Simulation summary

PBEsol run on alpha-Co (P63/mmc, hexagonal) finished: orientation-averaged ρλ product = 5.993 10⁻¹⁶ Ω m², basal-plane ρλ = 7.007 10⁻¹⁶ Ω m², ρλ along the c-axis = 4.648 10⁻¹⁶ Ω m² [experiment: Co (P63/mmc): product of resistivity and mean free path 12.2 10⁻¹⁶ Ω m² (film, by Fuchs' model, Fuchs-Sondheimer fit of resistivity against thickness)]
PBEsol run on FeAl (R-3m) finished: orientation-averaged ρλ product = 5.938 10⁻¹⁶ Ω m², basal-plane ρλ = 5.925 10⁻¹⁶ Ω m², ρλ along the c-axis = 5.964 10⁻¹⁶ Ω m²